{"compound": "ordered Sc0.5Al0.5N", "space_group": "P3m1, No. 156", "system": "+2.4% biaxial strain in the (0001) plane", "method": "GGA-PBEsol", "remark": "without LO-TO splitting", "highest-frequency Γ mode without LO–TO splitting [1/cm]": 642}
{"compound": "Nb2VCN2", "space_group": "I4mm, No. 107", "method": "GGA-PBEsol", "remark": "without LO-TO splitting", "highest-frequency Γ mode without LO–TO splitting [1/cm]": 649}
{"compound": "ordered Hf0.25Zr0.75N", "space_group": "P4/mmm, No. 123", "method": "GGA-PBEsol", "remark": "without LO-TO splitting", "highest-frequency Γ mode without LO–TO splitting [1/cm]": 529}
{"compound": "NaPF6", "space_group": "Fm-3m, No. 225", "method": "GGA-PBEsol", "remark": "without LO-TO splitting", "highest-frequency Γ mode without LO–TO splitting [1/cm]": 813}
{"compound": "NbW2", "space_group": "P-3m1, No. 164", "method": "r²SCAN", "remark": "without LO-TO splitting", "highest-frequency Γ mode without LO–TO splitting [1/cm]": 240}
{"compound": "ZrVN2", "space_group": "R-3m", "method": "GGA-PBEsol", "remark": "without LO-TO splitting", "highest-frequency Γ mode without LO–TO splitting [1/cm]": 577}
{"compound": "NbHfCN", "space_group": "P4/mmm", "method": "PET-OMat-S (machine-learned potential)", "remark": "without LO-TO splitting", "highest-frequency Γ mode without LO–TO splitting [1/cm]": 527}
{"compound": "TiZr2NbN4", "space_group": "P-6m2, No. 187", "method": "PET-MAD-S 1.6 (machine-learned potential)", "remark": "without LO-TO splitting", "highest-frequency Γ mode without LO–TO splitting [1/cm]": 671}
{"compound": "CsCl-type LaCd", "space_group": "Pm-3m, No. 221", "system": "at 2 GPa", "method": "PET-OMAD-S (machine-learned potential)", "remark": "without LO-TO splitting", "highest-frequency Γ mode without LO–TO splitting [1/cm]": 108}
{"compound": "LiBaAs", "space_group": "P-6m2", "method": "GGA-PBEsol", "remark": "without LO-TO splitting", "highest-frequency Γ mode without LO–TO splitting [1/cm]": 363}
{"compound": "Li2AgSn", "space_group": "F-43m", "method": "PET-OMAD-S (machine-learned potential)", "remark": "without LO-TO splitting", "highest-frequency Γ mode without LO–TO splitting [1/cm]": 337}
{"compound": "TiNbN2", "space_group": "P-6m2, No. 187", "method": "GGA-PBEsol", "remark": "without LO-TO splitting", "highest-frequency Γ mode without LO–TO splitting [1/cm]": 634}
{"compound": "In2AlSb2As", "space_group": "I-4m2, No. 119", "method": "GGA-PBEsol", "remark": "without LO-TO splitting", "highest-frequency Γ mode without LO–TO splitting [1/cm]": 316}
{"compound": "ZrPtGe", "space_group": "F-43m", "system": "at 3 GPa", "method": "GGA-PBEsol", "remark": "without LO-TO splitting", "highest-frequency Γ mode without LO–TO splitting [1/cm]": 220}
{"compound": "hexagonal CdSe", "system": "-3% biaxial strain in the (0001) plane", "method": "GGA-PBEsol", "remark": "without LO-TO splitting", "highest-frequency Γ mode without LO–TO splitting [1/cm]": 190}
{"compound": "pyrite FeS2", "space_group": "Pa-3, No. 205", "system": "at 20 GPa", "method": "GGA-PBEsol", "remark": "without LO-TO splitting", "highest-frequency Γ mode without LO–TO splitting [1/cm]": 501, "lab value": "FeS2 (pyrite, cubic, Pa-3) at ambient pressure: highest zone-centre phonon = 430 cm⁻¹ (single crystal, 300 K, micro-Raman)"}
{"compound": "LaRu2P2", "space_group": "I4/mmm, No. 139", "method": "PET-OMAD-S (machine-learned potential)", "remark": "without LO-TO splitting", "highest-frequency Γ mode without LO–TO splitting [1/cm]": 378}
{"compound": "CoTiAl3", "space_group": "P3m1, No. 156", "method": "EAM (force field)", "remark": "without LO-TO splitting", "highest-frequency Γ mode without LO–TO splitting [1/cm]": 301}
{"compound": "NaN3", "space_group": "R-3m", "system": "+1% uniaxial strain along [0001]", "method": "GGA-PBEsol", "remark": "doubtful; without LO-TO splitting", "highest-frequency Γ mode without LO–TO splitting [1/cm]": 2180}
{"compound": "TiZrC2", "space_group": "I41/amd", "method": "PET-MAD-S 1.6 (machine-learned potential)", "remark": "without LO-TO splitting", "highest-frequency Γ mode without LO–TO splitting [1/cm]": 589}
{"compound": "AlBAs2", "space_group": "R3m, No. 160", "system": "at 5 GPa", "method": "GGA-PBEsol", "remark": "without LO-TO splitting", "highest-frequency Γ mode without LO–TO splitting [1/cm]": 658}
{"compound": "In2AlN3", "space_group": "Imm2, No. 44", "method": "GGA-PBEsol", "remark": "without LO-TO splitting", "highest-frequency Γ mode without LO–TO splitting [1/cm]": 672}
{"compound": "K3As", "space_group": "P6_3/mmc, No. 194", "method": "PET-OMAD-S (machine-learned potential)", "remark": "without LO-TO splitting", "highest-frequency Γ mode without LO–TO splitting [1/cm]": 137}
{"compound": "cubic diamond (C)", "method": "GGA-PBEsol", "remark": "without LO-TO splitting", "highest-frequency Γ mode without LO–TO splitting [1/cm]": 1310, "lab value": "highest zone-centre phonon = 1332 cm⁻¹ (diamond, single crystal, Raman)"}